KNbS3 (R3m)
functional: DFT (LDA)
remark: doubtful: the gap is so narrow that the bands may be crossed or inverted
calculated Eg: 0.03 eV

LaYAl2O6 (P-3m1, No. 164)
functional: DFT (LDA)
calculated minimum direct band gap: 3.825 eV

ZnHgSSe (R3m, No. 160), +2% strain applied along the [11-20] axis
functional: MACE-MPA-0 (machine-learned potential)
mean atomic volume: 25.5 Å³ per atom

Pb2SeTe (R-3m, No. 166), (0001)-plane biaxial strain: +1%, cell clamped out of plane
functional: PBEsol0
calculated minimum direct band gap: 1.577 eV
expt.: unstrained PbSe0.5Te0.5 (alloy, Fm-3m): band gap = 0.3 eV (300 K, optical gap)

SnSiO4 (Cmmm, No. 65)
functional: r2SCAN+rVV10
remark: without LO-TO splitting
maximum zone-center phonon frequency (no LO-TO splitting): 866 cm-1

FeNi3GaAl3 (P4mm, No. 99)
functional: DFT (LDA)
formation enthalpy: -0.58 eV per atom

TaVC2 (P-6m2), +2% uniaxial strain along [0001]
functional: DFT (LDA)
remark: doubtful
Fermi velocity averaged over the Fermi surface: 3.551 10⁵ m/s

SiSn (P-6m2, No. 187)
functional: GW (G0W0 from PBE)
calculated Eg: 0.51 eV

rhombohedral dichromium triselenide
functional: optB86b-vdW
largest atomic spin magnetic moment: 3.042 μ_B
expt.: ordered moment = 2.6 μB (for Cr, 6.5 K, quoted from the magnetic structure study of Adachi et al.)

tetragonal tungsten silicide, (001) biaxial strain, ε = -1.5%
functional: DFT (r2SCAN)
calculated Eg: 0.00 eV
expt.: WSi2 (hexagonal, P6222): band gap = 0.4 eV (film, from temperature dependence of resistivity, resistivity versus temperature)

silver tetrachlorogallate (AgGaCl4) (C2/m, No. 12)
functional: PBE+D3(BJ)
calculated Eg: 1.88 eV

Sn3GePb3 (Cm)
functional: DFT-PBEsol
calculated Eg: 0.00 eV

B2 NiMn (Pm-3m, No. 221), -3% strain applied along the [111] axis
functional: PW91
magnetic moment per atom: 2.15 μB/atom

Ti2TaNi2PdGe3 (Amm2, No. 38), (001)-plane biaxial strain: +1.5%, cell clamped out of plane
functional: DFT-PBEsol
remark: doubtful: the average over energy may be far from the value at the Fermi level itself, and can even change the other way
electronic density of states near the Fermi level (within about 0.2 eV): 0.550 states/eV per atom

rock-salt ScC (Fm-3m)
functional: DFT (r2SCAN)
remark: without LO-TO splitting
maximum zone-center phonon frequency (no LO-TO splitting): 432 cm-1

SnSi4C5 (I-4m2, No. 119), (100) biaxial strain, ε = +0.75%
functional: DFT (LDA)
calculated Eg: 1.00 eV